Computed values

We ran GGA-PBE on Ni4Zn [R-3m] (-2.4% strain along the [0001] axis, no transverse cell relaxation) and found that its density of states within about 0.2 eV of the Fermi level is 1.383 states/eV per atom, its spin polarisation near the Fermi level is -62.62 %, its largest spin moment on one atom is 0.610 μB, its energy relative to the unstrained cell is 6.868 meV/atom and its uniaxial stress, positive in tension is -8.534 GPa. When IrCoNiSi6 [I4mm] (at 3 gigapascals) is calculated with GGA-PBE, the change in volume is -1.783 %. Experiment gives CaTiO3 (Pnma) a volume of 11.18 Å³/atom (diffraction). We ran rigid-ion Morse (force field) on CaTiO3 [Imma] and found that its volume is 11 Å³/atom. We ran MACE-MPA-0 (machine-learned potential) on Na2AgI3 [P-3m1] and found that its bulk modulus is 20 GPa. We ran PET-OMAD-S (machine-learned potential) on Sn2SbI [P-6m2] and found that its volume is 33 Å³/atom. We ran revPBE+D3(BJ) on MgZnO2 [P-6m2] (uniaxial [0001] strain of -0.8%) and found that its energy relative to the unstrained cell is 0.382 meV/atom and its uniaxial stress, positive in tension is -1.437 GPa. When Zr2Nb2WRe [C2/m] is calculated with GGA-PBE, the density of states within about 0.2 eV of the Fermi level is 0.642 states/eV per atom. Experimentally, unstrained NiTe (P63/mmc) has a volume of 18.45 Å³/atom (diffraction). When NiAs-type NiTe ((0001) plane strained biaxially by -0.5%) is calculated with MACE-MPA-0 (machine-learned potential), the volume is 19 Å³/atom. We ran SevenNet-l3i5 (machine-learned potential) on Pt8Ge3Si5 [Pm] and found that its formation energy is -0.6 eV/atom. We ran GGA-PBEsol on PdNi3GeSi3 [Pm] and found that its lattice constant a is 5.300 Å, its lattice constant b is 3.371 Å, its lattice constant c is 5.756 Å, its density is 7.095 g/cm³, its mean distance to the nearest neighbour is 2.317 Å and its β of the conventional cell is 90.30 °. In experiments on unstrained LaPt5 (CaCu5 type, P6/mmm), the band gap is 0 eV (a metal, no gap). We ran r²SCAN on LaPt5 [P6/mmm] ((0001) plane strained biaxially by +3%) and found that its calculated band gap is 0.0 eV. We ran GGA-PBEsol on IrAl2 [P4/mmm] (+1.5% strain along the [110] axis, no transverse cell relaxation) (remark: without LO-TO splitting) and found that its highest zone-center phonon is 370 cm-1. We ran rigid-ion Morse (force field) on MgZn5O6 [R3] (remark: without LO-TO splitting) and found that its highest zone-center phonon is 652 cm-1. When GaNbC2 [P63mc] is calculated with r²SCAN, the hole mass (harmonic mean over directions) is 0.662 m_e. We ran LDA (VWN) on BaCaZr2O6 [P4/mmm] (relaxed from P4/mmm polymorph 2) and found that its calculated smallest direct gap is 3.448 eV. In experiments on MgGeO3 (C2/c) at ambient pressure, the volume is 10.88 Å³/atom (293 K, diffraction). When clinoenstatite-type MgGeO3 (at 4.5 gigapascals) is calculated with PBEsol+D3(BJ), the volume is 10 Å³/atom. We ran r²SCAN on Ti2Hf3Nb2C7 [Imm2] and found that its volume is 12 Å³/atom. We ran optB88-vdW on ReSTe [R3m] and found that its density of states within about 0.2 eV of the Fermi level is 0.880 states/eV per atom and its mean Fermi velocity is 2.609 10⁵ m/s. Experimentally, AlN (F-43m) has a band gap of 5.34 eV (zinc blende, indirect). When AlN [F-43m] is calculated with GW (G0W0 from PBE), the calculated band gap is 4.7 eV. When PtCuNi [F-43m] is calculated with EAM (force field), the volume is 14 Å³/atom. When InGaPAs [R3m] ((0001) plane strained biaxially by -1%) is calculated with GFN1-xTB (tight binding), the volume is 24 Å³/atom. We ran GGA-PBE on WCr2B3 [C2/m] and found that its volume is 9 Å³/atom. We ran r²SCAN+rVV10 on ReMoO6 [P4212] and found that its formation energy is -1.9 eV/atom. When Cu4InBi [P-6m2] is calculated with GGA-PBE, the density of states within about 0.2 eV of the Fermi level is 0.331 states/eV per atom. We ran CHGNet 0.3.0 (machine-learned potential) on CdSnS2 [P3m1] and found that its volume is 29 Å³/atom. When Cs2O [R-3m] (+4.5% shear strain between [0001] and [1-100]) is calculated with GGA-PBE (remark: doubtful), the hole mass (harmonic mean over directions) is 3.429 m_e. We ran GGA-PBEsol on GaAl2AsSb2 [Imm2] (at 4.5 GPa) and found that its lattice constant a is 4.150 Å, its lattice constant b is 12.44 Å, its lattice constant c is 5.853 Å, its density is 4.860 g/cm³, its mean distance to the nearest neighbour is 2.476 Å and its shortest distance from As to its first shell of neighbours is 2.411 Å. When LaH2F [P6/mmm] (uniaxial [11-20] strain of +1%) is calculated with GGA-PBEsol, the mean transverse strain is -0.154 %. We ran GGA-PBEsol on Sn3SiC4 [P-43m] ((001) plane strained biaxially by +0.75%) and found that its calculated smallest direct gap is 1.664 eV. When B2Nb2SO7 [Cm] is calculated with GGA-PBEsol, the lattice constant a is 8.623 Å, the lattice constant b is 6.259 Å, the lattice constant c is 5.602 Å, the density is 4.865 g/cm³, the mean distance to the nearest neighbour is 1.599 Å and the β of the conventional cell is 127.5 °. We ran GGA-PBEsol on SiCO4 [P21] ((010) plane strained biaxially by +0.8%) and found that its energy relative to the unstrained cell is 0.702 meV/atom and its mean in-plane stress, positive in tension is 1.290 GPa. We ran r²SCAN on AlBN2 [P3m1] and found that its volume is 8 Å³/atom.